Simulation summary

At the mBJ level, bismuth incorporated on the germanium sublattice in ordered Ge₁.₅Si₁.₅N₄ (#146) (1 of 6 replaced) shows a computed widest gap near the Fermi level of 1.371 eV and a computed gap between filled and empty levels of 0.621 eV.

At the AM05 level, a neutral lanthanum vacancy (site 2 of 2) in La₃ScO₆ (#38) (30-site supercell) shows a computed widest gap near the Fermi level of 3.211 eV and a computed gap between filled and empty levels of 0.000 eV.

According to LDA, Bi substituting for As in CdSiPAs (I212121) (25% Bi) has a computed widest gap near the Fermi level of 0.561 eV and a computed gap between filled and empty levels of 0.561 eV.

At the HSE level, palladium incorporated on the molybdenum sublattice (site 2 of 2) in β-MgMoO₄ (1 of 4 replaced) shows a computed widest gap near the Fermi level of 2.095 eV and a computed gap between filled and empty levels of 2.095 eV. Experiment gives undoped MgMoO4 (C2/m) a band gap of 4.97 eV (single crystal, optical absorption edge).

According to HSE, LiNbO3-type ZnTiO₃ (#161) has a computed widest gap near the Fermi level of 4.487 eV and a computed gap between filled and empty levels of 4.487 eV. As measured, ZnTiO3 (R-3) has a band gap of 3.1 eV.

According to r2SCAN50, In₂Se₅ (#87) has a computed widest gap near the Fermi level of 4.138 eV and a computed gap between filled and empty levels of 4.138 eV.

At the LC-ωPBE level, cadmium incorporated on the mercury sublattice in AgHg₂TlS₄ (#121) (1 of 8 replaced) (remark: doubtful) shows a computed widest gap near the Fermi level of 4.941 eV and a computed gap between filled and empty levels of 4.941 eV.

At the DD-RSH-CAM level, tantalum incorporated on the yttrium sublattice (site 2 of 2) in hexagonal YInO₃ (#185) (1 of 6 replaced) (remark: doubtful: the result may have an error that comes from the set-up or the analysis) shows a computed widest gap near the Fermi level of 3.256 eV. In experiments on undoped YInO3 (P63cm), the band gap is 3.8 eV (powder, diffuse reflectance edge).

At the TASK level, I substituting for Se (next to 4 Cd) in Cd2ZnS2Se (R3) (1 in 4) shows a computed widest gap near the Fermi level of 2.115 eV and a computed gap between filled and empty levels of 0.000 eV.

According to PBE0, Cu₂InBS₄ (#82) has a computed widest gap near the Fermi level of 3.204 eV and a computed gap between filled and empty levels of 3.204 eV.

At the B3LYP+SOC level, Cd₂HgZn₂S₅ (#8) shows a computed widest gap near the Fermi level of 2.216 eV and a computed gap between filled and empty levels of 2.216 eV.

At the r²SCAN level, aluminum incorporated on the cadmium sublattice (site 2 of 2) in Mg₂CdZnS₄ (#156) (1 of 6 replaced) shows a computed widest gap near the Fermi level of 2.030 eV and a computed gap between filled and empty levels of 0.000 eV.

At the DD-PBE0 level, lanthanum incorporated on the yttrium sublattice in YCu₂BiO₂Se₂ (#99) (1 of 4 replaced) shows a computed widest gap near the Fermi level of 1.042 eV and a computed gap between filled and empty levels of 1.042 eV.

At the HSE level, lanthanum incorporated on the strontium sublattice in SrTaNO₂ (#108) (1 of 8 replaced) shows a computed widest gap near the Fermi level of 2.424 eV and a computed gap between filled and empty levels of 0.000 eV. Experimentally, undoped SrTaNO2 (tetragonal perovskite, I4/mcm) has a band gap of 2.1 eV (powder, diffuse reflectance).

At the M06-SX level, wolframite-type NiMoO₄ (remark: not the ground state) shows a computed widest gap near the Fermi level of 3.537 eV, a computed gap between filled and empty levels of 3.537 eV and a largest spin moment on one atom of 1.751 μB. In experiments on it, the band gap is 1.7 eV (polycrystal, 295 K, optical reflectance edge). In experiments on NiMoO4 (C2/m), the ordered moment is 1.45 μB (for Ni, 1.5 K, neutron powder diffraction).

At the HSE level, a neutral Se interstitial in Zn4S2SeTe (P3m1) (32-atom cell) shows a computed widest gap near the Fermi level of 1.623 eV and a computed gap between filled and empty levels of 1.623 eV.